cassiterite (SnO2), +3.6% biaxial strain in the (001) plane
functional: rigid-ion Morse (force field)
volume: 13 Å3/atom
experiment: unstrained SnO2 (P42/mnm): volume 11.92 Å³/atom (diffraction)

trigonal WSiC2 (No. 156), +1.2% biaxial strain in the (10-10) plane
functional: PET-MAD-S 1.6 (machine-learned potential)
E_strain: 4.909 meV/atom
average in-plane stress (tensile positive): 5.625 GPa

orthorhombic Cd2MgZnS2Se2 (No. 42), -2.4% uniaxial strain along [010]
functional: DFT (PBE)
volume: 25 Å3/atom

BAl2P2As (Imm2)
functional: PET-MAD-S 1.6 (machine-learned potential)
G_VRH: 61.30 GPa
Hill Young's modulus E_H: 150.5 GPa

trigonal Ta2Nb3VN6 (No. 156), +1% uniaxial strain along [1-100]
functional: PET-MAD-S 1.6 (machine-learned potential)
volume: 11 Å3/atom

rhombohedral InGa4As5 (No. 160)
functional: DFT (PBE)
volume: 25 Å3/atom

wurtzite HgTe (No. 186), on the lattice of CdTe
functional: DFT (PBE)
remark: doubtful
G_VRH: 9.82 GPa
Hill Young's modulus E_H: 27.43 GPa
c33: 70.59 GPa
c44: 7.99 GPa
transverse elastic wave velocity in the polycrystal: 1.146 km/s
elastic Debye temperature θ_D: 116.5 K
experiment: unstrained HgTe (F-43m): shear modulus 14.7 GPa, Young's modulus 39.4 GPa (290 K, Hill average from single-crystal stiffnesses), Debye temperature 147.5 K

HfZrO4 (Pmmn), +1.6% uniaxial strain along [001]
functional: DFT (PBE)
maximum distance from Zr to its first-shell neighbors: 2.071 Å
mean lateral strain ε_lat: -0.147 %

B3 BeTe
functional: GFN1-xTB (tight binding)
remark: without LO-TO splitting
top zone-centre optical mode: 629 1/cm
experiment: BeTe (F-43m): highest zone-centre phonon 461 cm⁻¹ (film, Raman scattering)

Sc2AlN3 (Immm), +1% biaxial strain in the (001) plane, other dimensions held
functional: DFT (PBE)
calculated band gap: 0.5 eV

orthorhombic TaNbO5 (No. 65)
functional: r2SCAN meta-GGA
calculated band gap: 1.8 eV

trigonal ZnGeN2 (No. 156), +2.4% biaxial strain in the (10-10) plane
functional: revPBE+D3(BJ)
average in-plane stress (tensile positive): 6.765 GPa

rock salt ZrN (No. 225)
functional: PET-OMAD-S (machine-learned potential)
remark: without LO-TO splitting
top zone-centre optical mode: 502 1/cm

AlB3N2P2 (P3m1), at 1 GPa
functional: GFN1-xTB (tight binding)
density of electronic states g(E) within roughly 0.2 eV on either side of the Fermi level: 0.110 states/eV per atom

AgCrP2Se6, two-dimensional (2D) nanosheet, +3.6% uniaxial strain in its plane, at right angles to a shortest lattice vector
functional: HSE06 hybrid DFT
net magnetization: 0.3 μB/atom

trigonal In4TeSeS2 (No. 156)
functional: SevenNet-l3i5+D3(BJ) (machine-learned potential)
incompressibility: 28 GPa

rhombohedral Mn3Co4 (No. 166), -2% biaxial strain in the (0001) plane
functional: DFT-LDA
density of electronic states g(E) within roughly 0.2 eV on either side of the Fermi level: 1.460 states/eV per atom
E_strain: 19.21 meV/atom
average in-plane stress (tensile positive): -16.65 GPa

GeSb2Te4 (I-4m2)
functional: PET-OMAD-S (machine-learned potential)
ΔH_f: 0.0 eV/atom
experiment: GeSb2Te4 (layered tetradymite-like, R-3m): formation enthalpy -79.14 kJ/mol (298 K, silver-saturated, extrapolated from 455-505 K, EMF of galvanic cells)

WMo3S8 (Imm2), +0.75% uniaxial strain along [100]
functional: PBE+D3(BJ)
harmonic average of the effective mass of holes over crystal directions: 0.696 mₑ
E_strain: 0.608 meV/atom
axial stress under uniaxial loading (tensile positive): 1.626 GPa

tetragonal ZrMoS5 (No. 107), at 6 GPa
functional: DFT (PBEsol)
volume: 22 Å3/atom

cubic CoNiSi (No. 216)
functional: DFT (PBEsol)
net magnetization: 0.5 μB/atom

monoclinic YInSc4Al2N8 (No. 8)
functional: PET-MAD-S 1.6 (machine-learned potential)
volume: 14 Å3/atom

V3ReS4Se4 (P-6m2)
functional: PET-OMat-S (machine-learned potential)
remark: doubtful: it includes the strain energy of another functional's geometry
ΔH_f: -0.6 eV/atom

tetragonal BaB12Si (No. 123)
functional: DFT (PBEsol)
ΔH_f: 0.0 eV/atom

GeSi5N8 (R-3m), at 6 GPa
functional: rev-vdW-DF2
calculated band gap: 2.5 eV

monoclinic TiTaSi4 (No. 12), +1% biaxial strain in the (001) plane
functional: rSCAN
volume: 15 Å3/atom

In2SeS, two-dimensional (2D) nanosheet
functional: PBE+D3
calculated band gap: 1.6 eV

PtAg (Pm-3m)
functional: PET-OMat-S (machine-learned potential)
volume: 17 Å3/atom

cubic RbCdBr3 (No. 221)
functional: r2SCAN meta-GGA
ΔH_f: -1.5 eV/atom
experiment: RbCdBr3 (Pnma): formation enthalpy -727 kJ/mol (by solution calorimetry)

Nb3WC2 (Cm)
functional: r2SCAN meta-GGA
density of electronic states g(E) within roughly 0.2 eV on either side of the Fermi level: 0.383 states/eV per atom

monoclinic HfZrCl8 (No. 3), +2.25% shear strain between [100] and [010]
functional: SevenNet-0+D3(BJ) (machine-learned potential)
E_strain: 0.416 meV/atom
tangential stress: 0.221 GPa

trigonal InGaAs2 (No. 156), +3% biaxial strain in the (11-20) plane, other dimensions held
functional: GFN1-xTB (tight binding)
E_strain: 18.33 meV/atom
average in-plane stress (tensile positive): 3.620 GPa